Simulation summary

## rock-salt PbTe (Fm-3m)
revTPSS results
calculated E_g: 0.82 eV
lab value: band gap 0.3 eV (298 K)

## GaAlTeO6 (P-421m), (100) surface, 4.6 Å film
HSE06@PBE results
calculated E_g: 3.55 eV

## MoIrCuAl6 (I4mm)
DFT-PBE results
calculated E_g: 0.00 eV

## MoWO6 (P4mm)
PBE0@PBE results
calculated E_g: 2.41 eV

## InGa2Al2As5 (010) surface (Cm), 6.2 Å film
DFT-PBE results
calculated E_g: 0.42 eV

## anti-CdI2-type Ti2O (11-20) surface (P-3m1), 7.4 Å film
DFT-PBEsol results
calculated E_g: 0.00 eV

## Sn2Si3C5 (P3m1)
HSE03 results
calculated E_g: 1.33 eV

## BiSbSTe2 (R3m)
r2SCAN+rVV10 results
calculated E_g: 0.55 eV

## KCdCl3 (010) surface (Pnma), 6.1 Å film
DFT-HSE06 results
calculated E_g: 4.93 eV

## Al2Ga2TeSeS2, freestanding sheet
BLYP+D3(BJ) results
calculated E_g: 1.49 eV

## PbSb2Te4 (R-3m), sheet, 2 layers
r2SCAN+rVV10 results
calculated E_g: 0.52 eV

## HfZrN2 (110) surface (P4/mmm), 4.5 Å film
PW91 results
calculated E_g: 0.00 eV

## SnGeSe2 (Pmc21)
HSE06@PBE results
calculated E_g: 1.11 eV

## HInO2 (Pmn21)
PBE0@PBE results
calculated E_g: 4.61 eV
lab value: optical gap 3.7 eV (at an unstated temperature, by diffuse reflectance, on a powder)

## ZrHfGe2Si2 (C2)
DFT-r2SCAN results
calculated E_g: 0.00 eV

## wurtzite CdTe (11-20) surface (P63mc), 4.6 Å film
DFT-HSE06 results
calculated E_g: 3.06 eV
lab value: CdTe (P63mc): band gap 1.47 eV (film, UV-Vis absorption)

## 4H-Ge (0001) surface (P63/mmc), 20.0 Å film, hydrogen-capped
HSEsol results
calculated E_g: 0.59 eV

## RhCo4 (I4/m), (110) surface, 7.9 Å film
DFT-r2SCAN results
calculated E_g: 0.00 eV

## Bi4S3Te3 (Cm), freestanding sheet, 2 layers
DFT (LDA) results
calculated E_g: 0.31 eV
lab value: bulk Bi2Te1.5S1.5 (alloy, R-3m): band gap 0.2 eV (ARPES at 10-80 K)

## 2H-SnS2 (P-3m1)
PBE+D3 results
calculated E_g: 1.04 eV
lab value: band gap 2.1 eV (n-type)

## NaCuCl2 (P3m1), (11-20) surface, 6.1 Å film
DFT-PBE results
calculated E_g: 2.21 eV

## TaWMo2 (110) surface (Fm-3m), 6.8 Å film
PW91 results
calculated E_g: 0.00 eV

## HfZrO4 (Cmmm)
HSE06@PBE results
calculated E_g: 5.54 eV

## paraguanajuatite (Bi2Se3), freestanding sheet, 3 layers
PBE+D3(BJ) results
calculated E_g: 0.38 eV
lab value: Bi2Se3 (tetradymite-type, 6 quintuple layers, R-3m): optical gap 0.5 eV (few layers, film, 6 layers, optical absorption)

## Au2Ni3Sn2 (C2/m), (001) surface, 10.0 Å film
AM05 results
calculated E_g: 0.00 eV

## ZnHfO3 (R3c)
PBE0 results
calculated E_g: 6.16 eV

## chalcopyrite MgSiP2 (I-42d)
GW (G0W0 from PBE) results
calculated E_g: 1.94 eV
lab value: band gap 2.34 eV (chalcopyrite, UV-vis-NIR transmittance)

## Ga6BiPO14 (R3m)
WC results
calculated E_g: 0.88 eV

## Ru3Ga (I4/mmm), (100) surface, 7.4 Å film
WC results
calculated E_g: 0.00 eV

## WSeS (C2/m), sheet, 3 layers
PBE0@PBE results
calculated E_g: 2.21 eV
lab value: WSeS (P3m1): optical gap 1.9 eV (film, 1 layer, 0 K, photoluminescence)

## InGaAsSb (P3m1), (11-20) surface, 4.3 Å film
DFT-PBEsol results
calculated E_g: 1.39 eV

## Th2S3-type Ti2O3 (001) surface, 4.1 Å film
DFT-PBEsol results
calculated E_g: 0.00 eV
lab value: bulk Ti2O3 (α, R-3c): band gap 0.1 eV (approximate value)